Calculated properties

- Ca4PbTe5 (I4/mmm), (100) surface, 9.0 Å film: DFT (PBEsol) electron affinity 3.28 eV
- tetragonal LaVO4 (No. 141), vanadium-site Au, 1 in every 6 substituted: DFT (PBEsol) substitution energy 12.08 eV
- WMoSSe3 (No. 11), freestanding sheet, number of layers: 1: HSE06 hybrid DFT (remark: doubtful) electron affinity 3.87 eV
- TaNb2Mo5 (No. 139), Nb-site Hf, 1 in every 8 substituted: DFT-LDA (remark: doubtful: it includes the strain energy of another functional's geometry) substitution energy 0.11 eV
- Sr2Sb2O2S3 (No. 12): DFT (PBEsol) calculated widest gap near the Fermi level 0.967 eV, calculated gap between filled and empty levels 0.967 eV [experiment: Sr2Sb2O2S3 (P21/c): band gap = 2.44 eV (powder, diffuse reflectance)]
- Ni2SnSb (No. 187): DFT (PBEsol) volume 16.7 Å³ per atom
- LaAuAl2 (No. 12): EV93 calculated band gap 0.00 eV
- Mg3BeCd2Se6 (No. 1): DFT (PBEsol) mean electron mass 0.16 electron masses